{"formula": "monoclinic InAt₃", "sg": "C2/m", "xc": "HSE06+D3(BJ)", "heat of formation [eV per atom]": -0.7}
{"formula": "C15b ZrCu₅", "xc": "SCAN+rVV10", "average DOS within approximately ±0.2 eV of the Fermi level [states/eV per atom]": 0.525}
{"formula": "1T-niobium ditelluride", "sg": "P-3m1", "case": "pressurized to 0.5 GPa", "expt.": "NbTe2 (C2/m) at ambient pressure: volume 26.20 Å³/atom (diffraction)", "xc": "BEEF-vdW", "cell volume per atom [Å³/atom]": 28}
{"formula": "Li2ThGeSe4", "sg": "P2/m", "case": "on the lattice of Li2ThSnSe4", "xc": "HSE06", "calculated Eg^dir [eV]": 2.277}
{"formula": "rhombohedral Bi₃AsTe₆", "sg": "R3m", "xc": "r2SCAN-L", "calculated energy gap [eV]": 0.5}
{"formula": "orthorhombic BaCd₂S₃", "sg": "Immm", "case": "cell parameters taken from BaSr₂S₃", "xc": "r2SCAN", "lowest zone-center optical phonon frequency (negative if imaginary) [cm⁻¹]": -156.8}
{"formula": "cubic Li₂PtSn", "sg": "F-43m", "xc": "r2SCAN", "remark": "doubtful: two programs disagree under PBEsol", "electrical resistivity at 300 K [uOhm cm]": 9}
{"formula": "monoclinic In₃SeS", "sg": "P2/m", "xc": "HSE06", "average DOS within approximately ±0.2 eV of the Fermi level [states/eV per atom]": 0.157}
{"formula": "monoclinic ScInW₂N₆", "sg": "Pm", "case": "-2% equibiaxial strain in (100)", "xc": "SevenNet-0 (machine-learned potential)", "cell volume per atom [Å³/atom]": 14}
{"formula": "KRbSe", "sg": "F-43m", "xc": "HSE06", "heat of formation [eV per atom]": -1.2}
{"formula": "tetragonal Ti₃NbCN₃", "sg": "P4mm", "xc": "PET-MAD-S 1.6 (machine-learned potential)", "Voigt–Reuss–Hill shear modulus [GPa]": 148.3, "Hill Young's modulus EH [GPa]": 376.6, "elastic tensor component C11 [GPa]": 453.3, "elastic tensor component C12 [GPa]": 242.1, "elastic tensor component C13 [GPa]": 125.3, "elastic tensor component C33 [GPa]": 557.3}
{"formula": "orthorhombic Lu₃NbO₇", "sg": "Cmcm", "expt.": "Lu3NbO7 (alloy, Fm-3m): band gap 3.8 eV (absorption edge in optical transmission)", "xc": "HSE06", "calculated energy gap [eV]": 4.4}
{"formula": "Si3Ge2Sn", "sg": "I-4m2", "xc": "revM06", "calculated Eg^dir [eV]": 1.943}
{"formula": "monoclinic CsKLi₂ZrTe₄", "sg": "P2", "case": "cell parameters taken from CsKLi₂ZrSe₄", "xc": "DD-RSH-CAM", "calculated energy gap [eV]": 2.4}
{"formula": "V5NbC2N4", "sg": "Amm2", "xc": "MACE-MPA-0 (machine-learned potential)", "lowest zone-center optical phonon frequency (negative if imaginary) [cm⁻¹]": -63.78}
{"formula": "orthorhombic RbNa₂H₃", "sg": "Immm", "xc": "PBEsol", "static dielectric constant": 9}
{"formula": "SrHgAsH", "sg": "P3m1", "xc": "MACE-MPA-0+D3(BJ) (machine-learned potential)", "cell volume per atom [Å³/atom]": 21}
{"formula": "trigonal InAl₅As₃Sb₃", "sg": "P3m1", "case": "(11-20) plane strained biaxially by -1.5%, remaining dimensions unchanged", "xc": "SCAN", "calculated Eg^dir [eV]": 0.741}
{"formula": "cubic Fr₂NaTlF₆", "sg": "Fm-3m", "xc": "r2SCAN", "remark": "doubtful", "hole eff. mass (directional harmonic avg.) [m0]": 5.866}
{"formula": "HfPdCu", "sg": "I4mm", "xc": "r2SCAN+SOC", "heat of formation [eV per atom]": -0.5}
{"formula": "tetragonal TaAuAl", "sg": "I4mm", "xc": "rSCAN", "heat of formation [eV per atom]": -0.2}
{"formula": "triclinic SnHfSiGeO₇", "sg": "P1", "xc": "r2SCAN", "cell volume per atom [Å³/atom]": 13}
{"formula": "cubic ScLaAgCu", "sg": "F-43m", "xc": "HSE06", "remark": "doubtful: it includes the strain energy of another functional's geometry", "heat of formation [eV per atom]": -0.2}
{"formula": "NaAlHf2O6", "sg": "R3", "xc": "r2SCAN+rVV10", "cell volume per atom [Å³/atom]": 11}